{"formula": "AgBeGaTe3", "sg": "Cc", "xc": "hybrid DFT (HSE06)", "computed Eg [eV]": 1.82}
{"formula": "Al2 Tb3", "sg": "#136", "xc": "DFT (r2SCAN)", "B0 [GPa]": 61}
{"formula": "Cl1 F7 Ti2", "sg": "#15", "xc": "DFT (r2SCAN)", "formation energy from the elements [eV atom⁻¹]": -3.39}
{"formula": "Mo6 S8 U1(11-20)", "sg": "#148", "xc": "DFT (r2SCAN)", "r²SCAN adsorption energy of H [eV]": 0.49}
{"formula": "Li1 O4 Rb2 V1", "sg": "#216", "xc": "r2SCAN+U", "formation energy from the elements [eV atom⁻¹]": -2.29}
{"formula": "iron", "sg": "#229", "case": "treated as non-magnetic", "xc": "DFT (r2SCAN)", "mean atomic volume [Å³ per atom]": 10.2, "experimental value": "Fe (Im-3m): volume 11.64 Å³/atom (10 K, diffraction)"}
{"formula": "K2 S4 W3(111)", "sg": "#221", "xc": "DFT (r2SCAN)", "surface energy σ [J/m^2]": 0.32}
{"formula": "Co3ZnSn2", "sg": "P6/mmm", "xc": "DFT (r2SCAN)", "net magnetic moment μ [Bohr magnetons per atom]": 0.73}